Calculated properties

Formula	Symmetry	Functional	Remark	Result	experimental value
VRu₃	P6₃/mmc	HSEsol+SOC	-	electronic DOS in a window of about ±0.2 eV centered on the Fermi energy 0.934 states/eV per atom	-
CuO	P3m1	DFT-PBEsol	without LO-TO splitting	ω_max(Γ) 504 cm-1	CuO (monoclinic tenorite, C2/c): highest zone-centre phonon 633.5 cm⁻¹ (powder, in situ Raman)